{"formula": "garnet-type Co₃Al₂Si₃O₁₂", "xc": "r2SCAN+rVV10", "lattice constant a [Å]": 11.408, "expt.": "a = 11.459 Å (diffraction)"}
{"formula": "anti-CdCl2-type Y₂C", "xc": "DFT-PBE", "lattice constant a [Å]": 3.609, "lattice constant c [Å]": 18.385, "expt.": "a = 3.625, c = 17.964 Å (diffraction)"}
{"formula": "γ-CuI", "sg": "F4̄3m, #216", "xc": "r2SCAN-L", "lattice constant a [Å]": 6.051, "expt.": "a = 6.05 Å"}
{"formula": "B2 PdAl", "sg": "Pm-3m", "xc": "PET-MAD (a learned potential that was trained on r2SCAN), at its own relaxed structure and not DFT's", "volume [Å³/atom]": 14.2}